With r²SCAN, we obtain for rutile GeO2 in P42/mnm a mass density of 6.22 g/cc, a formation energy ΔEcp relative to the most competing phases of -472 meV per atom and an E_coh of 5.00 eV/atom. As measured, it has a density of 6.26 g/cm³ (rutile, X-ray) and a cohesive energy of 4.9919 eV per atom (tetragonal, 0 K).
Calculations on SrCuSF in P4/nmm with HSE06 yield a κL along the highest-κL direction (BTE, HSE06, 300 K) of 2.47 W/mK.
With r2SCAN+U, we obtain for bismuth iron garnet (Bi3Fe5O12) in R3c, #161 a modulus of rigidity of 62 GPa and a Young's modulus of 164 GPa.
Calculations on AlSi in P-1, #2 with r²SCAN yield a magnetic moment of 0.00 Bohr magnetons per atom.
Calculations on TbNiAl4Ge2 in R-3m, #166 with r²SCAN yield an electron-phonon resistivity at 300 K along the direction of highest conductivity of 12.93 μΩ cm, a ratio of the largest to the smallest principal resistivity of 1.93, a phonon-limited resistivity at 77 K from the Ziman formula (r2SCAN) of 1.54 μΩ cm, a r2SCAN phonon-limited TCR at 300 K of 0.401 % per K, a Drude mean free time of electrons at 300 K from the r2SCAN functional of 26.1 fs and a plasma energy ħω_p (r2SCAN) of 3.49 eV.
Calculations on LiInGaAsTe2 in Imm2, #44 with r2SCAN+rVV10 yield a formation energy of -0.59 eV/atom.
Calculations on Cu4Zn5Al in P4/m with r²SCAN yield a magnetic moment of 0.00 Bohr magnetons per atom.
With r²SCAN, we obtain for molybdenum diboride (MoB2) in R-3m, #166 a magnetic moment of 0.00 Bohr magnetons per atom.
Calculations on Ti5VC3N3 in C2/m, #12 with r²SCAN yield a mass density of 5.31 g/cc, a formation energy ΔEcp relative to the most competing phases of 33 meV per atom, an E_coh of 6.83 eV/atom and a DOS at the Fermi level of 0.36 per eV per atom.
Calculations on ordered Mg0.5Zn0.5S in P-4m2, #115 (temperature: 300) with Boltzmann equation in PET-MAD, on a structure that the potential relaxed and DFT didn't yield a mean lattice thermal conductivity κL at 300 K (BTE, machine learning potential) of 20.69 W/mK, a lattice thermal conductivity along the most conductive direction at 300 K from the Boltzmann transport equation with a machine-learned potential of 22.46 W/mK, a lattice contribution to the thermal conductivity at 300 K, minimized over direction (Boltzmann equation, ML interatomic potential) of 17.16 W/mK, a lattice thermal conductivity anisotropy ratio κ_max/κ_min at 300 K (BTE, machine-learned potential) of 1.31, a mean lattice contribution to the thermal conductivity at 300 K with all elements monoisotopic (Boltzmann equation, machine-learnt potential) of 21.93 W/mK and a mode-averaged relative phonon linewidth ⟨Γ/ω⟩ (MLFF + BTE, 300 K) of 0.83 %.
With r2SCAN+rVV10, we obtain for PbHg2Te4 in I-4 a magnetic moment of 0.00 Bohr magnetons per atom.
Calculations on Ti2O3 in Ibca with r2SCAN+U yield a V/N of 11.1 Å3/atom. When Ti2O3 (R-3c) is measured, the volume is 10.53 Å³/atom (diffraction).
Calculations on K2Sr6Cd7Ge39 in R3 (temperature: 300) with Boltzmann equation in r2SCAN+rVV10 yield an isotropic average of the lattice thermal conductivity tensor at 300 K (Boltzmann transport, r2SCAN meta-GGA) of 0.44 W/mK, a lattice thermal conductivity along the least conductive direction at 300 K (BTE, r2SCAN) of 0.44 W/mK, an anisotropy factor κ_lat(max)/κ_lat(min) at T = 300 K from the BTE with the r2SCAN meta-GGA of 1.02, a mode-averaged phonon linewidth normalized by frequency at 300 K in r2SCAN with van der Waals corrections of 3.5 % and a wave-like tunneling fraction of the lattice thermal conductivity at 300 K from r2SCAN with van der Waals corrections of 53 %.
Calculations on double perovskite Cs2AgGaBr6 in Fm-3m with TASK yield a computed difference between the minimum direct gap and the fundamental gap with the TASK functional of 0.00 eV.
Calculations on Ca2Al3O6 in I-43m, #217 with r²SCAN yield a K0 of 53 GPa.
With r²SCAN, we obtain for the (100) surface of Sr2GeI2 in C2/m an E_vac − E_VBM of 4.20 eV.
Calculations on Li2MgAl in F-43m, #216 with phonons alone in r2SCAN, at 300 K yield an electron MFP at 300 K from r²SCAN of 16.7 nm.
With HSE06, we obtain for CsScTe2 in R-3m, #166 a formation energy of -1.43 eV/atom.
With r2SCANh, we obtain for LaNb3O6 in P6322, #182 a computed energy gap of 2.12 eV.
Calculations on Ba2Nb5V3O12 in Cmmm, #65 with r²SCAN yield a r.m.s. velocity on the Fermi surface of 4.26 10⁵ m/s, an intraband plasma frequency for a-axis polarisation of 2.96 eV, an ωp (E ∥ b) of 2.92 eV and a c-axis plasma energy ħω_p of 2.31 eV.
Calculations on Cs2Tl2PdSn2Te9 in Fmmm, #69 with r2SCAN+rVV10 yield a formation energy of -0.50 eV/atom.
Calculations on dirhodium phosphide (Rh2P) in Fm-3m, #225 with phonons alone in PBEsol, at 300 K, with spin-orbit coupling yield an intrinsic (phonon-limited) resistivity ρe-ph at T = 300 K with spin-orbit coupling (SOC) of 3.97 μΩ cm and an electron mean free path at 300 K including spin-orbit coupling of 24.5 nm.
With r2SCAN, from the Fermi surface, we obtain for CaInTe2 in P-3m1, #164 a ⟨ωp⟩ (r2SCAN) of 2.05 eV.
With Boltzmann equation in PBEsol, we obtain for Fe2Al2As2O9 in Pbam, #55 (temperature: 300) (remark: without scattering by spins) an average phonon thermal conductivity at 300 K from Boltzmann transport with the PBEsol functional of 7.68 W/mK, a lowest directional κL at 300 K from the PBEsol phonon Boltzmann transport equation of 5.06 W/mK and a κL,max/κL,min at 300 K from the PBEsol phonon BTE of 1.95.
Calculations on lead iron tantalate (Pb2FeTaO6) in R3, #146 with r2SCAN+U (remark: with spin-orbit coupling) yield a formation energy ΔEcp relative to the most competing phases of 46 meV per atom.
With Boltzmann equation in the hybrid HSE06, we obtain for V2SiO5 in Fddd, #70 (temperature: 600) (remark: without scattering by spins) a direction-averaged lattice thermal conductivity κ_lat at 600 K from the HSE06 phonon BTE of 7.61 W/mK, a HSE06-BTE phonon thermal conductivity at 600 K, minimised over all directions of 4.33 W/mK and a lattice thermal conductivity anisotropy ratio κ_max/κ_min at 600 K (BTE, HSE06) of 2.15.
With r²SCAN, we obtain for thallium(I) oxide (Tl2O) in R-3m, #166 a magnetic moment of 0.00 Bohr magnetons per atom.
With r2SCAN with spin-orbit coupling, we obtain for Cd3O2Se in Cmcm a r2SCAN+SOC band gap of 0.00 eV.
Calculations on lead hafnate (PbHfO3) in R3c, #161 with Meep, on r2SCAN with the gap of HSE06 yield a 193 nm extinction ratio as a wire-grid polarizer of 34.2 dB and a TM transmittance of the wire-grid polarizer at 193 nm of 18 %.
With r²SCAN, we obtain for CoNi2 in Pnma a computed energy gap of 0.00 eV.
With G0W0@r2SCAN, we obtain for Y2ScS3 in P63/mmc, #194 (start: r²SCAN) a G0W0 quasiparticle lifetime of electrons 2 eV above the Fermi level of 3.3 fs, an electron IMFP at 2 eV (G0W0) of 1.0 nm, a G0W0 hole lifetime at 2 eV of 2.6 fs, a G0W0 hole inelastic mean free path at 2 eV of 0.9 nm and an electron IMFP at 5 eV (G0W0) of 0.3 nm.
Calculations on Li2BaTb3ScTe6 in R3m, #160 with r²SCAN yield a hyperbolic bandwidth of 0.14 eV, a C* of 20, a CIE 1976 lightness (L*) of 40, an a* of 14, a colour coordinate b* of -14 and a minimum ħω_p over polarizations of 0.37 eV.